First-principles data

B2CoFe [P21/m, monoclinic], -2% biaxial strain in the (100) plane; PBEsol; magnetization M 0.24 μB/atom
TaN [P63/mmc]; r2SCAN; electronic DOS in a window of about ±0.2 eV centered on the Fermi energy 0.246 states/eV per atom
zirconium titanate [I-4m2, tetragonal]; PBEsol; average volume per atom 12.8 Å3/atom
C2TaTi [R-3m, rhombohedral]; LDA; electronic DOS in a window of about ±0.2 eV centered on the Fermi energy 0.288 states/eV per atom; mean magnitude of the group velocity on the Fermi surface 6.818 10⁵ m/s
CdAl2SnO6 [P-3m1]; MACE-MPA-0+D3(BJ) (machine-learned potential); lowest zone-center optical phonon frequency (negative if imaginary) 64.04 cm^-1
cubic mercury telluride [F-43m, cubic]; PBE; average volume per atom 36.9 Å3/atom [measured: volume = 34.01 Å³/atom (diffraction)]
Br2CdCl2Zn [Cm, monoclinic], +3% biaxial strain in the (100) plane; r2SCAN+D3(BJ); average volume per atom 25.8 Å3/atom
lutetium fluoride [P-3m1, trigonal], -1.2% biaxial strain in the (0001) plane; PBE; lowest zone-center optical phonon frequency (negative if imaginary) 150.2 cm^-1; mean electronic dielectric constant ε∞ 2.377; zero-frequency electronic refractive index (directional average) 1.542; ne − no 0.003 [measured: unstrained LuF3 (Pnma): electronic permittivity = 2.453 (along c, 295 K, polarized infrared reflectance), refractive index = 1.525 (at 589 nm)]
F5Li4Na [I4/mmm, tetragonal]; PBEsol; crystal density 2.648 g/cm^3; ⟨dNN⟩ 1.969 Å; lattice parameter a 2.984 Å; lattice parameter c 20.53 Å; average of the 4 shortest interatomic distances from the Na site 2.110 Å
O6PbSrTi2 [P4/mmm, tetragonal], -3% uniaxial strain along [001]; PET-MAD-S 1.6 (machine-learned potential); average volume per atom 11.9 Å3/atom
Ag2MgSe4Si [I-4, tetragonal], on the lattice of MgAg2SiS4; MS2 (remark: doubtful); reciprocal of the direction-averaged inverse hole effective mass 0.647 m_e
Al2LuO6Y [I-42m, tetragonal], at 15 GPa; PBE; average volume per atom 9.5 Å3/atom
platinum; GFN1-xTB (tight binding); C11 196.9 GPa; C12 189.0 GPa; C44 -15.83 GPa [measured: C11 = 346 GPa (single crystal), C12 = 250.7 GPa (cubic, single crystal), C44 = 76.5 GPa (single crystal, 300 K)]
yttrium disilicate [P21/m, monoclinic]; PBEsol; formation energy -3.33 eV/atom
Ge7S8Sn [Cm, monoclinic], on the lattice of SnGe7Se8; LDA; calculated minimum vertical band gap 1.350 eV
CuZr [Cm]; PBEsol; electronic DOS in a window of about ±0.2 eV centered on the Fermi energy 0.998 states/eV per atom
S4TaW, 2D slab, +3.6% biaxial strain in its plane; LDA; electronic DOS in a window of about ±0.2 eV centered on the Fermi energy 0.363 states/eV per atom; strain energy Es 39.13 meV per atom; mean in-plane stress (σxx + σyy)/2 (negative in compression) 5.507 N/m
Ge2SbScTe5 [P3m1, trigonal], +2% biaxial strain in the (0001) plane; HSEsol; calculated minimum vertical band gap 0.636 eV
FeRu [Pm-3m, cubic], +2% biaxial strain in the (001) plane; PBE; magnetization M 0.00 μB/atom
HfKLiN2 [P-4m2, tetragonal]; PET-OMat-S (machine-learned potential) (remark: without LO-TO splitting); highest-frequency Γ mode without LO–TO splitting 600 cm^-1
O6SnSrTi2 [Fm-3m, cubic]; PBEsol; crystal density 5.585 g/cm^3; ⟨dNN⟩ 2.110 Å; lattice parameter a 7.794 Å; average of the 12 shortest interatomic distances from the Sn site 2.755 Å
NaMgF3 [Pnma]; r2SCAN; incompressibility 78 GPa [measured: bulk modulus = 75.7 GPa (perovskite, 298 K, adiabatic, Voigt-Reuss-Hill average)]
Zr3Si3N8 [R3]; LDA; calculated VBM–CBM gap 2.33 eV
Ba2HfO6Zr [Fm-3m, cubic], +3% uniaxial strain along [110]; HSE06@PBE; calculated VBM–CBM gap 4.93 eV
AuBr2Na [R-3m, rhombohedral]; AM05; calculated minimum vertical band gap 0.946 eV
O6Pb2SbTa [Amm2, orthorhombic]; PBEsol; formation energy -1.74 eV/atom
CTiW [P3m1, trigonal], at 2.5 GPa; PET-MAD-S 1.6 (machine-learned potential); average volume per atom 12.3 Å3/atom
MoReS4, 2D slab; PBEsol; ⟨dNN⟩ 2.378 Å; z_max − z_min of the atomic positions 3.296 Å; lattice parameter a 3.082 Å; unit-cell parameter b 5.456 Å; average of the 3 shortest interatomic distances from the S site 2.396 Å
Co3Fe2Ni3 [P-4m2, tetragonal], +1% biaxial strain in the (001) plane, other dimensions held; MEAM (force field); strain energy Es 3.021 meV per atom; mean biaxial stress (tension positive) 4.182 GPa
CsKSe2Zn [P-4m2, tetragonal]; HSE06@PBE; calculated VBM–CBM gap 1.63 eV
lithium hydride [Fm-3m, cubic]; MACE-MPA-0 (machine-learned potential) (remark: without LO-TO splitting); highest-frequency Γ mode without LO–TO splitting 666 cm^-1 [measured: highest zone-centre phonon = 590.4 cm⁻¹ (zone-centre TO phonon)]
Mg3ZnO4 [P-3m1], P-3m1 order with 25% unlike pairs; mBJ; calculated VBM–CBM gap 3.99 eV